Simulation summary

r²SCAN gives Al₄GeC₄ in Pnnm, orthorhombic an average volume per atom of 11.6 Å3/atom. r²SCAN predicts that Hf₄Ta₃CuC₈ in R3̄m, rhombohedral (ISPIN = 1) has a formation energy of -0.58 eV/atom. r²SCAN+DMFT on the frontier bands at 600 K gives Ba3VSe5 in Pnma (bands: r2scan, kelvin: 600) an instantaneous local magnetic moment along one axis from DMFT on the frontier bands of 1 μ_B. r²SCAN, against HSE06's band edges predicts that the H interstitial in GaHf₂TaO₈ in Imm2, orthorhombic has a position of the defect's donor level below E_CBM of 0.53 eV, an acceptor ionization energy ΔE_A from the valence band edge of 3.93 eV, a deepest defect level measured from the nearest band edge of 0.53 eV and a formation energy of H_i⁺ at the VBM relative to H₂ gas of -2.02 eV. r²SCAN predicts that Nb₃N₅ in Cmcm, orthorhombic has a mass density of 5.63 g cm⁻³, an energy relative to competing phases of -11 meV atom⁻¹ and an E_coh of 6.47 eV/atom. r²SCAN+U+rVV10 gives titania(B) a weighted surface energy γ̄ (Wulff shape) of 0.98 J/m2, a proportion of the equilibrium particle surface occupied by the dominant facet type of 33 %, an equilibrium morphology flatness of 1.07, an elongation of the Wulff polyhedron of 1.29, a Wadell sphericity of the Wulff polyhedron of 0.87 and a 5 nm particle formation energy of -3.187 eV/atom. Measurements on TiO2 (rutile, P42/mnm) find a mean surface energy of 2.2 J/m² (anhydrous surface). r²SCAN gives Ti₂ReNi₂Ga in Cmcm, orthorhombic a bulk modulus B_0 of 194 GPa. r²SCAN predicts that calcium iridate in P2₁/c, monoclinic (ISPIN = 1) has an average volume per atom of 11.4 Å3/atom. Measurements on CaIrO3 (Cmcm) find a volume of 11.34 Å³/atom (diffraction). r²SCAN predicts that a neutral C vacancy defect in HfNb₂C₂ in R3̄m, rhombohedral (C-rich chemical potentials) has a defect formation enthalpy ΔH_f of 2.63 eV. HSE06 gives Zn₃Mo₂O₉ in P2₁/m, monoclinic a calculated smallest direct band-gap energy E_g,dir of 4.87 eV, a calculated band-gap energy (incl. SOC) of 4.80 eV, a mass density of 4.20 g cm⁻³ and an energy relative to competing phases of -2 meV atom⁻¹. r²SCAN+rVV10 gives LiZnSnSbO₆ in R3, rhombohedral a formation energy of -1.85 eV/atom. r²SCAN+U+rVV10 predicts that YAgP₂S₆ in Cc, monoclinic has a shear modulus of 13 GPa and a tensile modulus of 33 GPa. HSE06 predicts that Li₅₉RhNb₁₂O₆₀ in P2/m, monoclinic has a calculated band gap E_g of 2.94 eV. r²SCAN predicts that K₅Mo₃O₁₁(OH) in P1̄, triclinic has an average volume per atom of 16.9 Å3/atom. r²SCAN+rVV10 predicts that the (210) MgZnHfS₄ surface in P4₁22, tetragonal has a surface energy γ of 0.87 J/m2. r²SCAN+rVV10 gives Cu₂BeSiTe₄ in I4̄2m, tetragonal a mass density of 5.66 g cm⁻³ and an E_coh of 3.54 eV/atom. BEEF-vdW predicts that LiZrPd in P4/nmm, tetragonal has an average volume per atom of 17.9 Å3/atom. HSE06 predicts that Cd2Sn2As3P in C2 has a calculated smallest direct band-gap energy E_g,dir of 0.51 eV and a calculated band-gap energy (incl. SOC) of 0.44 eV. G0W0 with spin-orbit coupling predicts that lithium metastannate in Fddd, orthorhombic has a calculated band gap E_g of 6.06 eV. HSE06, as a correction to r²SCAN+rVV10 predicts that the (001) NbMo₂O₈F surface in P2₁/m, monoclinic has an ionization energy (HSE06) of 9.74 eV and an electron affinity χ of the lowest-energy surface calculated with HSE06 of 6.02 eV. r²SCAN predicts that Li7CuCo8C32O32 in R3m has an average volume per atom of 17.0 Å3/atom. r²SCAN predicts that ZrNi₄In in F4̄3m, cubic (remark: the magnetic order is undecided) has a largest local moment of 0.07 μ_B, a saturation magnetic polarisation J_s of 0.03 T, a magnitude of the spin polarisation P at the Fermi energy of 19 % and an energetic preference for ferromagnetism over the lowest-lying alternative ordering of 0.0 meV per magnetic atom. r²SCAN+rVV10 gives indium digermanate in P2₁/c, monoclinic an average volume per atom of 12.7 Å3/atom. When In2Ge2O7 (C2/m) is measured, the volume is 12.54 Å³/atom (diffraction). r²SCAN gives HoCo₂In in Pmma, orthorhombic (remark: 4f moments left out; the magnetic order is undecided) a net magnetic moment μ of 0.00 Bohr magnetons per atom.